Simulation summary

## CoAu4Ni2Cu (P4mm)
HSE06 hybrid DFT results
remark: doubtful: the cell isn't fully relaxed
net magnetic moment: 0.58 μB/atom

## rhombohedral Ba2SrRuSe6 (No. 148)
r2SCAN meta-GGA results
net magnetic moment: 0.28 μB/atom

## CsCrS2O8 (P-3)
OFR2 results
net magnetic moment: 0.25 μB/atom
lab value: saturation moment per atom 0.25 μB (powder, 1.8 K, magnetisation against field)

## RuVCoGa (F-43m)
DFT-LDA results
net magnetic moment: 0.21 μB/atom
lab value: RuVCoGa (alloy, Pm-3m): saturation moment per atom 0.21 μB (5 K, VSM magnetisation isotherm up to 40 kOe)